First-principles data

1. SrFe2O6 (No. 162): DFT-r2SCAN (remark: not the ground state; doubtful) E_form -1.76 eV per atom
2. Sr2CoAuO (No. 123): DFT-r2SCAN E_form -1.10 eV per atom
3. Hg2AsI2 (P-1): HSE06+D3(BJ) E_form -0.42 eV per atom
4. In2Al2AsSb3 (P-4m2): DFT-PBEsol E_form -0.12 eV per atom
5. LaMgPd2Zn (No. 119): DFT-HSE06 (remark: doubtful: it includes the strain energy of another functional's geometry) E_form -0.78 eV per atom
6. Cs2RbKClF3 (No. 6): DFT-r2SCAN E_form -2.66 eV per atom
7. SrGa2H2 (No. 164): DFT-r2SCAN E_form -0.52 eV per atom
8. NbW2C (No. 63): DFT-HSE06 E_form 0.05 eV per atom
9. tungsten diselenide (No. 136): AM05 (remark: doubtful: it includes the strain energy of another functional's geometry) E_form -0.06 eV per atom; vs expt.: WSe2 (P63/mmc): formation enthalpy -185.3 kJ/mol (298 K)
10. ordered NiAl0.75In1.25 (No. 215): DFT-PBEsol E_form -0.21 eV per atom
11. Mg2NiAu (No. 225): revTPSS E_form -0.29 eV per atom
12. YIr2GeP (No. 107): AM05 E_form -0.89 eV per atom
13. W3N2 (No. 166): DFT-r2SCAN E_form -0.26 eV per atom
14. RhPt2Zn (No. 119): DFT-HSE06 E_form -0.32 eV per atom
15. LuZn2SbSO5 (No. 1): DFT (LDA) (remark: doubtful: it includes the strain energy of another functional's geometry) E_form -2.03 eV per atom
16. BaSr2As2 (P-3m1): DFT-r2SCAN E_form -1.36 eV per atom